Computed values

[r²SCANh] InGa₃N₄ (Cm, no. 8): calculated Eg^dir = 2.11 eV, calculated electronic band gap Eg with SOC included = 2.11 eV, volumetric mass density = 6.43 g/cm3, energy relative to competing phases = 56 meV per atom [experimental value: In0.25Ga0.75N (alloy, wurtzite, P63mc): band gap 2.71 eV (film, spectroscopic ellipsometry); InGa3N4 (alloy, P63mc): band gap 2.55 eV (film, 105 nm, 295 K, optical transmission)]
[hybrid DFT (HSE06)] CdAlBiTe (R3m): calculated Eg^dir = 0.65 eV, calculated electronic band gap Eg with SOC included = 0.09 eV
[hybrid DFT (HSE06)] Al₂Si₂O₇ (C2/m, no. 12): calculated Eg^dir = 7.30 eV
[hybrid DFT (HSE06)] BiTiNbO₆ (Pna2₁, no. 33): calculated Eg^dir = 3.74 eV, calculated electronic band gap Eg with SOC included = 3.62 eV, volumetric mass density = 6.69 g/cm3, energy relative to competing phases = 24 meV per atom
[hybrid DFT (HSE06)] NaBC (P6₃/mmc, no. 194): calculated Eg^dir = 1.83 eV, volumetric mass density = 2.69 g/cm3, energy relative to competing phases = 69 meV per atom
[hybrid DFT (HSE06)] In2(CN2)3 (R-3c): calculated Eg^dir = 3.39 eV
[hybrid DFT (HSE06)] Sb₂TeSe₂ (R3m, no. 160): calculated Eg^dir = 0.64 eV
[hybrid DFT (HSE06)] Hg₃BeTe₄ (I-42m, no. 121): calculated Eg^dir = 0.87 eV
[hybrid DFT (HSE06)] Sr3MgGeN4 (Pnna): calculated Eg^dir = 2.58 eV
[hybrid DFT (HSE06)] GeSb₂Te₄ (GST-124) (R3m, no. 160): calculated Eg^dir = 0.45 eV
[r²SCANh] Rb₂Mo₃O₁₀ (dirubidium trimolybdate) (C2/c, no. 15): calculated Eg^dir = 4.77 eV, calculated electronic band gap Eg with SOC included = 4.71 eV, volumetric mass density = 3.90 g/cm3, energy relative to competing phases = -6 meV per atom
[r²SCAN0] Sr₃Nd₄O₉ (Cc, no. 9) (remark: 4f levels left out): calculated Eg^dir = 6.49 eV
[r²SCANh] GeV₃O₉ (C2/c, no. 15): calculated Eg^dir = 1.36 eV, volumetric mass density = 3.26 g/cm3, energy relative to competing phases = 58 meV per atom
[hybrid DFT (HSE06)] MnWO4 (P2/c): calculated Eg^dir = 3.23 eV, calculated electronic band gap Eg with SOC included = 3.12 eV
[hybrid DFT (HSE06)] CoPtF6 (R-3): calculated Eg^dir = 3.30 eV
[hybrid DFT (HSE06)] Cs₆BaCl₈ (Fm-3m, no. 225): calculated Eg^dir = 6.19 eV